First-principles data

triclinic Ba₂LaRuO₆ (space group P1̄, #2), uniaxial strain ε = +2% along [100] / PBEsol / volume per atom 15.3 Å3/atom [lab value: unstrained Ba2LaRuO6 (P-1): volume 15.59 Å³/atom (diffraction)]
cubic PbSrTi₂O₆ (space group Fm3̄m, #225), uniaxial strain ε = +1% along [001] / r2SCAN / calculated bandgap energy 2.29 eV [lab value: Pb0.5Sr0.5TiO3 (alloy): optical gap 3.55 eV (film)]
Ba2TiRuO6 (space group P4/mmm), -0.5% biaxial strain in the (001) plane / PBEsol (remark: doubtful) / largest on-site spin moment 0.329 Bohr magnetons
orthorhombic ScNbN₂O (space group Cmmm, #65), uniaxial strain ε = +2% along [010] / PBE / maximum first-shell bond length around scandium 1.884 Å / mean ε_trans -0.720 %
In8P2As3Sb3 (space group P3m1) / PBE / D_calc 5.209 g/cm^3 / mean NN distance 2.692 Å / lattice constant a 4.445 Å / length of lattice vector c 29.26 Å / mean In-site bond distance (CN = 4) 2.732 Å
Ni3Fe (space group Pmmn) / PBE / density of states N(E) averaged over approximately EF ± 0.2 eV 0.855 states/eV per atom / spin polarisation near the Fermi level -61.33 % / largest on-site spin moment 2.743 Bohr magnetons [lab value: Ni3Fe (Pm-3m): ordered moment 2.75 μB (for Fe, neutron diffraction)]
monoclinic Mg₃CdZn₂Te₆ (space group Pm, #6) / PW91 / calculated minimum direct band gap 1.163 eV
ST12 Ge / GFN1-xTB (tight binding) / volume per atom 22.4 Å3/atom [lab value: volume 20.45 Å³/atom (diffraction)]